First-principles data

| compound | space group | case | functional | remark | result | experiment |
|---|---|---|---|---|---|---|
| Al2Pd5 | C2/c | - | LDA (VWN) | - | DOS near E_F (about ±0.4 eV) 0.366 states/eV per atom | - |
| MgSc2In | Pmmm | - | r2SCAN+SOC | - | DOS near E_F (about ±0.4 eV) 0.827 states/eV per atom | - |
| In2Cu2AgNi | P3m1 | - | SCAN+rVV10 | - | DOS near E_F (about ±0.4 eV) 0.337 states/eV per atom | - |
| SrLi2GeS4 | I-42m | (100) facet, film 16.3 angstroms in thickness | SOGGA | - | E_vac − E_VBM 6.33 eV | - |
| Zn4O3S | I-42m | (100) facet, film 11.9 angstroms in thickness | HSE12s | - | EA 3.90 eV | - |
| RuTiSi | Pnma | (100) facet, film 6.0 angstroms in thickness | PBEsol | doubtful | vacuum work function 4.31 eV | - |
| AuPdV | I4mm | (100) facet, film 11.0 angstroms in thickness | r2SCAN+D3(BJ) | doubtful: it includes the strain energy of another functional's geometry | surface energy γ 2.19 J/m2 | - |
| germanium dioxide | Pnma | (100) facet, film 9.7 angstroms in thickness | r2SCAN+rVV10 | - | computed band gap 3.34 eV | bulk GeO2 (rutile, P42/mnm): band gap 4.6 eV (single crystal, spectroscopic ellipsometry) |
| BiGa4In | P6/mmm | - | PBEsol | without LO-TO splitting | maximum zone-center phonon frequency (no LO-TO splitting) 133 cm^-1 | - |
| PdSrTe | P-6m2 | neutral Te vacancy (V_Te) (site 2 of 2), simulation box of 36 atoms | r2SCAN | - | mean outward relaxation of the nearest neighbours around the defect -1.151 Å; max. displacement of host atoms 1.202 Å | - |
| Sn3InLa12 | P4/mmm | neutral O interstitial (O_i), 32-atom simulation cell, with respect to the elemental phases | MACE-MPA-0 (machine-learned potential) | - | defect formation enthalpy ΔH_f -4.57 eV | - |
| B2 CoFe | Pm-3m | neutral Co vacancy, 32-atom cell | r2SCAN | - | mean outward relaxation of the nearest neighbours around the defect -0.069 Å; max. displacement of host atoms 0.069 Å | - |